DFT results

At the optB86b-vdW level, GaOF in Pmmn shows a volume of 11.1 Å³/atom.
According to r²SCAN+rVV10, CsHf2Te4 in P2/m has a volume of 37.6 Å³/atom.
At the r2SCAN meta-GGA level, CuGeAsTe in C2/m shows a volume of 24.6 Å³/atom.
According to HSE06 hybrid DFT, W12Y11SiO48 in P1 has a volume of 13.0 Å³/atom.
According to HSE06 hybrid DFT, lanthanum yttriate in Ibca has a volume of 16.5 Å³/atom.
At the r2SCAN meta-GGA level, SnAlTi4B3N in P-6m2 shows a volume of 12.3 Å³/atom.
At the r2SCAN meta-GGA level, Ti8HfSc3Mn4O24 in R3 shows a volume of 10.9 Å³/atom.
According to r²SCAN+rVV10, Hg13Te12 in P-42m (no spin) has a volume of 34.2 Å³/atom.
At the r²SCAN+rVV10 level, Zr8Sn2N7 in P-3m1 shows a volume of 14.3 Å³/atom.
At the r2SCAN meta-GGA level, Ho4PtAl in F-43m shows a volume of 25.4 Å³/atom.
At the r2SCAN meta-GGA level, Zr18Sc9K8O18N18 in Cm shows a volume of 13.1 Å³/atom.
According to r2SCAN meta-GGA, ThY7N8 in Fm-3m has a volume of 15.0 Å³/atom.
At the r2SCAN meta-GGA level, In2Sc6N5 in P63/mmc shows a volume of 14.2 Å³/atom.
At the HSE06 hybrid DFT level, CdZn3O4 in P3m1 shows a volume of 12.9 Å³/atom.
At the r2SCAN meta-GGA level, BaIr2O6 in P63/mcm shows a volume of 15.1 Å³/atom.
At the r2SCAN meta-GGA level, CuTlO2 in R-3m shows a volume of 15.3 Å³/atom.
At the r2SCAN meta-GGA level, Ga2Fe3Cu3Se8 in P-4 shows a volume of 21.8 Å³/atom.
According to r2SCAN meta-GGA, AuPd5Ac2 in P4/mmm has a volume of 20.2 Å³/atom.
According to HSEsol, Hg23Mg7NaBS32 in Cm has a volume of 23.9 Å³/atom.
At the r2SCAN meta-GGA level, RhTiLiGe in F-43m shows a volume of 13.6 Å³/atom.
At the r2SCAN meta-GGA level, Al2MgSiC3 in Pbca shows a volume of 11.0 Å³/atom.
At the r2SCAN meta-GGA level, Ir2RhS4 in C2/m shows a volume of 16.1 Å³/atom.
At the DFT (PBEsol) level, perovskite potassium tantalum oxide shows a volume of 12.7 Å³/atom. As measured, it has a volume of 12.69 Å³/atom (298 K, diffraction).
According to rev-vdW-DF2, lithium metaantimonate in R-3 has a volume of 11.5 Å³/atom. When LiSbO3 (Pnna) is measured, the volume is 10.78 Å³/atom (diffraction).